Simulation summary

* NaBC (P-6m2): DFT (r2SCAN) lattice parameter a 2.806 Å, lattice parameter c 4.164 Å
* SnSc2MgO6, (10-10) slab, thickness ≈ 9 Å, indices referred to the ordered cell: DFT (PBEsol) lattice parameter a 3.358 Å, unit-cell edge length b 12.56 Å, average distance from each atom to its closest neighbor 1.996 Å, height difference Δz between the highest and lowest atoms 7.527 Å
* Ga7BAs4Sb4 (P1), Ge substituting for As (site 1 of 4), 1 in 8: DFT (r2SCAN) lattice parameter a 4.066 Å, unit-cell edge length b 7.069 Å, lattice parameter c 14.32 Å, average nearest-neighbor distance at the 4-coordinate dopant site 2.407 Å, ΔV/V (per-atom volumes) -0.124 %
* ordered Ga1.5Al0.5NAs (P3m1), Si_As (next to 1 Al and 3 Ga), on 1 of 8 sublattice sites: DFT (PBEsol) lattice parameter a 3.514 Å, lattice parameter c 12.12 Å, average nearest-neighbor distance at the 4-coordinate dopant site 2.339 Å, ΔV/V (per-atom volumes) -0.806 %
* MoNbZr2S8 (Imm2): r²SCAN+rVV10 lattice parameter a 3.415 Å, unit-cell edge length b 24.63 Å, lattice parameter c 5.916 Å
* WNbSi3C5 (P3m1), B_C (site 4 of 5), on 1 of 20 sublattice sites: DFT (r2SCAN) lattice parameter a 3.143 Å, lattice parameter c 13.57 Å, average nearest-neighbor distance at the 4-coordinate dopant site 2.105 Å, ΔV/V (per-atom volumes) 0.355 %
* Zn2Ni3Hf (P-3m1): DFT (r2SCAN) lattice parameter a 4.167 Å, lattice parameter c 10.33 Å
* MnFeAl2 (Fm-3m): DFT (PBEsol) lattice parameter a 5.769 Å, calculated density 5.699 g cm⁻³, average distance from each atom to its closest neighbor 2.498 Å, shortest nearest-neighbor distance 2.498 Å
* SnGaMg5 (P4/mmm): DFT (r2SCAN) lattice parameter a 4.649 Å, lattice parameter c 7.135 Å
* CaRhPtGa2 (P4/nmm): DFT (r2SCAN) lattice parameter a 4.280 Å, lattice parameter c 10.08 Å, calculated density 8.589 g cm⁻³, average distance from each atom to its closest neighbor 2.627 Å, shortest nearest-neighbor distance 2.457 Å
* BeSe (P4/nmm), P_Se, on 1 of 16 sublattice sites: r²SCAN+D3(BJ) lattice parameter a 3.614 Å, lattice parameter c 5.479 Å, average nearest-neighbor distance at the 4-coordinate dopant site 2.135 Å, ΔV/V (per-atom volumes) -2.905 %
* PuZn2 (Fd-3m): DFT (PBEsol) lattice parameter a 7.516 Å, calculated density 11.73 g cm⁻³, average distance from each atom to its closest neighbor 2.810 Å, average bond length from Zn to its 6 closest atoms 2.657 Å [lab value: a = 7.76 Å (diffraction), density 10.54 g/cm³ (Cu2Mg type, from X-ray cell)]
* Fe3Si (Fm-3m), In_Si, doped with 12.5% indium: DFT (PBEsol) lattice parameter a 5.581 Å, average nearest-neighbor distance at the 8-coordinate dopant site 2.526 Å, ΔV/V (per-atom volumes) 2.877 %
* chalcopyrite AlCuSe2 (I-42d), Ag_Al, on 1 of 8 sublattice sites: DFT (r2SCAN) lattice parameter a 5.584 Å, lattice parameter c 11.21 Å, average nearest-neighbor distance at the 4-coordinate dopant site 2.569 Å, ΔV/V (per-atom volumes) 1.046 %
* Al3NiCoIr (Amm2): DFT (r2SCAN) lattice parameter a 2.923 Å, unit-cell edge length b 4.119 Å, lattice parameter c 12.34 Å, calculated density 8.738 g cm⁻³, average distance from each atom to its closest neighbor 2.484 Å, shortest nearest-neighbor distance 2.447 Å
* TiNiAl5 (P4/mmm): DFT (r2SCAN) lattice parameter a 4.052 Å, lattice parameter c 6.484 Å, calculated density 3.766 g cm⁻³, average distance from each atom to its closest neighbor 2.526 Å, average bond length from Ni to its 8 closest atoms 2.421 Å